Simulation summary

r2SCAN with HSE06 band edges predicts that a vanadium-on-Al substitution in Al₄SnO₇ [Pmn2₁] (Wyckoff site 4b, x = 0.24, y = 0.67, z = 0.01) has a transition level above valence band (-1/-2) of 4.48 eV and a transition level below conduction band (-1/-2) of 0.19 eV.
r2SCAN+rVV10 shifted to the HSE06 gap predicts that Cs₂InSb [Amm2] has a direct absorption at 589 nm of 14 per μm.
r2SCAN+rVV10 with HSE06 band edges predicts that a S_F center in L-antimony(III) oxide fluoride (remark: further charges may be stable) has a transition level above valence band (+3/+1) of 0.53 eV.
DFT (r2SCAN) gives LaSc2Zn3 [P4/mmm] a Curie Weiss temperature of 61 K.
r2SCAN with spin–orbit coupling predicts that BaSrMgP₂ [Cmc2₁] has a undoped conductivity over relaxation time (a, 600 K) of 2.4e-05 ×10¹⁸ per Ω m s, a undoped conductivity over relaxation time (b, 600 K) of 6.2e-06 ×10¹⁸ per Ω m s and a undoped conductivity over relaxation time (c, 600 K) of 1e-05 ×10¹⁸ per Ω m s.
r2SCAN+U predicts that EuPd2Al3 [P6/mmm] has a Curie temperature of 42 K, a mean field temperature of 50 K, a Curie Weiss temperature of 47 K, a magnon bandwidth of 6.7 meV, a spin wave stiffness of 31 meV Å² and an exchange stiffness of 0.82 pJ/m.
r2SCAN+rVV10 with HSE06 band edges gives a GeBi₂Te₄/MoSeTe van der Waals heterostructure an electron barrier from the lower sheet into the upper of -1.303 eV.
r2SCAN+U predicts that TiV₂MoO₆ [R3] has a rms displacement along one axis at 298 K (Ti) of 0.066 Å, a rms displacement along one axis at 298 K (V) of 0.064 Å, a rms displacement along one axis at 298 K (Mo) of 0.058 Å and a rms displacement along one axis at 298 K (O) of 0.074 Å.
hybrid DFT (HSE06) predicts that Na₃NpF₈ [I4/mmm] has a calculated band gap of 3.34 eV.
DFT (r2SCAN) predicts that RhIr₂Pt₆ [Fmmm] has a field gradient Vzz (Ir) of -2.23 ×10²¹ V/m², a field gradient's asymmetry (Ir) of 0.35, a quadrupole coupling size (Ir) of 44.1 MHz and a highest NQR line (Ir) of 22.5 MHz.
r2SCAN with HSE06 band edges gives a Co_Cu center in Cu₂TiTe₃ [C2/m] (Wyckoff 4i, x = 0.05, y = 0, z = 0.15, growth conditions giving the defect its lowest formation energy) a formation energy with Fermi level at valence band top (charge -2) of 1.39 eV.
r2SCAN with spin–orbit coupling gives Mn₃Ni [P6₃/mmc] a magnetic anisotropy constant of 0.60 MJ/m³, a magnetic anisotropy energy of 0.064 meV per magnetic atom, a magnetic anisotropy field of 1.9 T, a magnetic hardness parameter of 1.09 and a bound on the energy product of 126 kJ/m³.
r2SCAN+rVV10 with HSE06 band edges gives a hexagonal Os(0001)/rhombohedral GeSb₂Te₄(0001) stack (remark: this method failed a lab check: a barrier's change between two metals on one substrate) an electron barrier of -0.09 eV and a hole barrier of 0.21 eV.
r2SCAN with spin–orbit coupling gives Fe₂Pd₉Zn [P4/mmm] an orbital moments (spins along a, Fe) of 0.061 μB.
hybrid DFT (HSE06) gives PaOBr [P2/m] a sizes of the largest moments within atomic spheres (Pa) of 0.79 μB.
an optimally tuned hybrid with spin-orbit coupling predicts that foordite (tin niobate) (using the r²SCAN-relaxed structure) has a calculated band gap of 3.13 eV. In experiments on it, the band gap is 2.4 eV.
DFT (r2SCAN) gives CaAuSi [Imm2] a field gradient Vzz (Au) of 45.4 ×10²¹ V/m², a field gradient's asymmetry (Au) of 0.16, a quadrupole coupling size (Au) of 601 MHz and a highest NQR line (Au) of 302 MHz.
DFT (r2SCAN) gives TiIrO₄ [Cmmm] a quadrupole coupling size (Ir) of 433 MHz and a highest NQR line (Ir) of 227 MHz.
DFT (r2SCAN) predicts that the 193Ir Mössbauer spectrum of Y₄IrAl₃ [Pmm2] has a quadrupole splitting (Ir) of 3.82 mm/s, a field gradient Vzz (Ir) of 22.6 ×10²¹ V/m² and a field gradient's asymmetry (Ir) of 0.78.
DFT (r2SCAN) predicts that indium(II) sulfide [R3m] has a hole polaron mass of 0.84 m_e.
r2SCAN with spin–orbit coupling predicts that electrons in NbNiTe₅ [Cmcm] (remark: The undoped crystal's own electrons and holes change the coefficient by 10 μV/K or more up to 10²⁰ per cm³ at 300 K, up to 10²⁰ at 600 K and up to 10²¹ at 900 K, and the second set's often at heavier doping and lower temperature too. Those values hang on the overlap, and on giving electrons and holes the same relaxation time. r2SCAN can close a real gap. HSE06 gives these bands no gap) has a Seebeck coefficient at 600 K (doping 1e+18 per cm³) of -1 μV/K, a Seebeck coefficient at 600 K (doping 1e+19 per cm³) of -1 μV/K, a Seebeck coefficient at 600 K (doping 1e+20 per cm³) of -1 μV/K and a Seebeck coefficient at 600 K (doping 1e+21 per cm³) of -3 μV/K.
DFT (r2SCAN) gives Y₂Cr₂C₃ [C2/m] a field gradient Vzz (Y) of 6.95 ×10²¹ V/m², a field gradient's asymmetry (Y) of 0.44, a field gradient Vzz (Cr) of -6.39 ×10²¹ V/m², a field gradient's asymmetry (Cr) of 0.13, a quadrupole coupling size (Cr) of 23.2 MHz and a highest NQR line (Cr) of 11.6 MHz.
r2SCAN with spin–orbit coupling predicts that Ti₂FeIrSb₂ [R3m] has an orbital moments (spins along c, Fe) of 0.067 μB and an orbital moments (spins along a, Fe) of 0.051 μB.
r2SCAN+rVV10 gives Sn₂GeSe₃ [Immm] a field gradient's asymmetry (Sn) of 0.13.
DFT (r2SCAN) gives KZn₂(BO₃)Cl₂ [R32] (300 K) a lattice thermal conductivity of 1.5 W/(m K), an isotopically pure lattice thermal conductivity of 1.5 W/(m K), a lattice thermal conductivity in 100 nm grains of 1.3 W/(m K), a lattice thermal diffusivity of 0.95 mm²/s and a heat capacity weighted anharmonic linewidth percent of frequency of 3.9.
hybrid DFT (HSE06) predicts that Na2YCdF8 [Pmmm] has a sizes of the largest moments within atomic spheres (F) of 0.31 μB and a sizes of the largest moments within atomic spheres (Cd) of 0.10 μB.
r2SCAN with spin–orbit coupling predicts that NiPS [Pmn2₁] has a magnetic anisotropy constant of 0.0006 MJ/m³, a magnetic anisotropy energy of 0.0002 meV per magnetic atom and a spin magnetisation of 0.19 T.
DFT (r2SCAN) predicts that La(SO₄)Cl [P2₁/c] (300 K) has a lattice thermal conductivity of 0.99 W/(m K), an isotopically pure lattice thermal conductivity of 1.0 W/(m K), a lattice thermal conductivity in 100 nm grains of 0.92 W/(m K), a lattice thermal diffusivity of 0.53 mm²/s and a heat capacity weighted anharmonic linewidth percent of frequency of 3.4.
DFT (r2SCAN) predicts that the 197Au Mössbauer spectrum of Mg₂AuZn₆ [C2/m] has a quadrupole splitting (Au) of 2.52 mm/s, a field gradient Vzz (Au) of 23.5 ×10²¹ V/m² and a field gradient's asymmetry (Au) of 0.27.
r2SCAN with HSE06 band edges gives La on Ba's site in rock-salt BaO [Fm-3m] (in the growth that favours it most) (remark: further charges may be stable) a formation energy with Fermi level at valence band top (charge +1) of -3.21 eV and a formation energy with Fermi level at valence band top (charge 0) of 0.11 eV.
r2SCAN with spin–orbit coupling predicts that EuSbO₂Cl [Cmcm] has an orbital moments (spins along a, Eu) of -0.021 μB and an orbital moments (spins along c, Eu) of -0.021 μB.
DFT (r2SCAN) gives Ca₂IrN₂ [I4/mmm] a quadrupole coupling size (Ir) of 1363 MHz and a highest NQR line (Ir) of 682 MHz.